Computed values

Ba(SCN)Cl in P21/m; HSE06; formation energy per atom -1.19 eV/atom
TiCo4Be3 in P4/mmm; r2SCAN; formation energy per atom -0.25 eV/atom
DyCuOSe in P4/nmm; HSE06; formation energy per atom -2.17 eV/atom
Ta2O5 in Pmmn; r2SCAN; formation energy per atom -3.08 eV/atom; vs observed: Ta2O5 (phase not stated): formation enthalpy -486 kcal/mol (298 K)
ZrTi2 in P6/mmm; r2SCAN; formation energy per atom 0.03 eV/atom
La36Mo5SeO72 in P-1; r2SCAN; formation energy per atom -3.38 eV/atom
Cu16Zn7NiSn8S32 in P1; r2SCAN; formation energy per atom -0.56 eV/atom
Sc2Tc3Fe in P63/mmc; r2SCAN; formation energy per atom -0.28 eV/atom
BaCu2Sb2 in P4/nmm; r2SCAN; formation energy per atom -0.55 eV/atom
SnNbO4 in C2/c; HSE06; formation energy per atom -2.18 eV/atom
Cd2AuInSe2S2 in Cm; r²SCAN+rVV10; formation energy per atom -0.53 eV/atom
TiSb2 in I4/mcm; r2SCAN; formation energy per atom -0.42 eV/atom
SrLaPt in Pmmn; r²SCAN+rVV10; formation energy per atom -0.80 eV/atom
NdMgCu4 in F-43m; r2SCAN; formation energy per atom -0.18 eV/atom
Ni7RuO16 in P-3m1; r²SCAN+U+rVV10; formation energy per atom -0.70 eV/atom
Ge8Te7Se in R3m; r²SCAN+D4; formation energy per atom -0.06 eV/atom
Sc4Hf3O12 in P-1; r2SCAN; formation energy per atom -3.84 eV/atom
ScAl7N8 in Cm; r2SCAN; formation energy per atom -1.61 eV/atom
Pd8B in Fm-3m; r2SCAN; formation energy per atom -0.13 eV/atom
CaMgGeO4 olivine; HSE06; formation energy per atom -2.54 eV/atom
La3NbO7 in Pnma; r2SCAN; formation energy per atom -3.58 eV/atom
BaInBi in Pnma; r²SCAN+rVV10; formation energy per atom -0.72 eV/atom
Sr12MgCo5Si12O42 in P1; r²SCAN+U; formation energy per atom -3.07 eV/atom
AgIrTe4 in P2_1/c; r2SCAN; formation energy per atom -0.20 eV/atom
Ca2SnO4 in Pbam; r²SCAN+rVV10; formation energy per atom -2.81 eV/atom
D024 TiPd3 in P6_3/mmc; r2SCAN; formation energy per atom -0.66 eV/atom; vs observed: formation enthalpy -260 kJ/mol
CaTe2O5 in P2_1/c; r²SCAN+rVV10; formation energy per atom -1.80 eV/atom
Mg16TaNb31O96 in P1; r2SCAN; formation energy per atom -3.00 eV/atom
CoZn15Sn16Sb16As16 in P1; r²SCAN+rVV10; formation energy per atom -0.14 eV/atom
RuB4 in Pnnm; r²SCAN+rVV10; formation energy per atom -0.01 eV/atom
defect chalcopyrite HgGa2Se4; r²SCAN+rVV10; formation energy per atom -0.59 eV/atom
o-MAX TiMo2AlC2; PBEsol; formation energy per atom -0.53 eV/atom